Computed values

* beta-AgAlO2: SCAN0 calculated energy gap 3.37 eV [measured: band gap = 2.95 eV (powder)]
* Rb4Br2IClF4 (space group Amm2): PBEsol+D3 calculated energy gap 2.08 eV
* HfTi2Au9 (space group P-3m1): MACE-MPA-0 (machine-learned potential) polycrystalline shear wave velocity 1.200 km s⁻¹, θD from elastic constants 154.6 K
* ordered Mg0.8Zn0.2Te (space group I-4m2): PET-OMat-S (machine-learned potential) lowest zone-centre optic mode frequency (negative when imaginary) 34.70 cm^-1, Tr(κL)/3 at 300 K 8.396 W/m-K, κL perpendicular to c at 300 K 9.330 W/m-K, average lattice thermal conductivity of the isotopically pure crystal at 300 K 8.642 W/m-K